Calculated properties

Sc4Ru2LiCu (space group P4/mmm), (1,1) superlattice by r2SCAN meta-GGA => mean atomic volume 16.9 Å^3/atom
Mg2RuCu (space group P4/mmm) by r²SCAN+SOC => DOS within ~0.4 eV of EF 0.454 states/eV per atom
CsRbAg2Cd2Se4 (space group P-4m2), (2,2) superlattice by MS-PBEl => average electron effective mass 0.20 m₀
Cr3N (space group P6_322) by r2SCAN meta-GGA => mean atomic volume 10.0 Å^3/atom
CaMgZn2O2S2 (space group P3m1), 1 + 1 superlattice by DFT (PBEsol) => calculated bandgap 2.06 eV
Ir4SiGe (space group Pmc2_1), (1,1) superlattice by PET-OMat-S (machine-learned potential) => incompressibility 252 GPa
TlRbLi2TeSe (space group Pm), 2 + 2 superlattice by r²SCAN-L (remark: doubtful) => average electron effective mass 0.41 m₀
NaLiB2C2 (space group P-3m1), (1,1) superlattice by SevenNet-l3i5 (machine-learned potential) => E_form -0.23 eV/atom
Mn4Fe2Pb3Ge3 (space group Pmmm), (1,1) superlattice by HSE06 hybrid DFT => DOS within ~0.4 eV of EF 0.341 states/eV per atom, spin polarization around the Fermi energy 0.32 %, largest single-site spin moment (m_max) 3.588 μB
SrAgBi (space group P6_3mc) by PET-MAD-S 1.6 (machine-learned potential) => Hill-averaged shear modulus GH 22.67 GPa, polycrystalline Young's modulus (Hill) 54.44 GPa, elastic stiffness c11 91.83 GPa, elastic stiffness c12 34.07 GPa, elastic stiffness c13 13.69 GPa, elastic stiffness c33 26.17 GPa
InSn (space group P-3m1), (2,2) superlattice by PET-OMAD-S (machine-learned potential) => mean atomic volume 26.0 Å^3/atom
alpha-plumbous oxide by r²SCAN+D3(BJ) => mean atomic volume 20.0 Å^3/atom [experiment: volume 19.68 Å³/atom (77 K, diffraction)]
SrLu2H8 (space group P4/mmm) by SOGGA => mean atomic volume 13.2 Å^3/atom
GdAl2 (space group P6/mmm) by PET-OMat-S (machine-learned potential) => mean atomic volume 21.5 Å^3/atom
Y6AsPTe4 (space group P2_1/m), (2,2) superlattice by r2SCAN meta-GGA => calculated bandgap 0.00 eV
B2AsP (space group P-4m2), (4,4) superlattice by GFN1-xTB (tight binding) => mean atomic volume 12.5 Å^3/atom
Ti3Ag (space group Pm-3n) by BEEF-vdW => calculated bandgap 0.00 eV
Ru2Al3 (space group I4/mmm) by HSE06 hybrid DFT => E_form -0.90 eV/atom
cubic calcium titanium trioxide by HSE06 hybrid DFT => crystallographic density Dx 3.970 g/cc, mean nearest-neighbor separation 2.082 angstrom, length of lattice vector a 3.845 angstrom, mean interatomic distance between calcium and its 12 nearest neighbouring atoms 2.719 angstrom [experiment: a = 3.81 Å (E2_1 (perovskite type)); CaTiO3 (perovskite, Pnma): density 4.01 g/cm³ (specific gravity)]
cubic perovskite strontium metasilicate by BEEF-vdW => optical transition energy (median) 11.17 eV
Fe4Ti2SiGe (space group P4/mmm), (1,1) superlattice by LC-ωPBE (remark: doubtful: differences from other cells or methods may come from unequal k-meshes, smearings or other settings) => calculated bandgap 6.42 eV
TaFe2Ni2Zn (space group P-4m2), 2 + 2 superlattice by HISS => DOS within ~0.4 eV of EF 0.344 states/eV per atom, spin polarization around the Fermi energy 14.34 %, largest single-site spin moment (m_max) 2.930 μB
CdTi2C (space group R-3m) by LAK (remark: doubtful: it includes the strain energy of another functional's geometry) => E_form -0.57 eV/atom
ZrTiO4 (space group I-4m2), 1 + 1 superlattice by HSE06 hybrid DFT => crystallographic density Dx 4.402 g/cc, mean nearest-neighbor separation 1.977 angstrom, length of lattice vector a 3.882 angstrom, c 10.17 angstrom, mean interatomic distance between titanium and its 6 nearest neighbouring atoms 1.971 angstrom, mean interatomic distance between zirconium and its 6 nearest neighbouring atoms 2.074 angstrom [experiment: ZrTiO4 (orthorhombic, Pbcn): density 5.15 g/cm³ (theoretical density from unit cell)]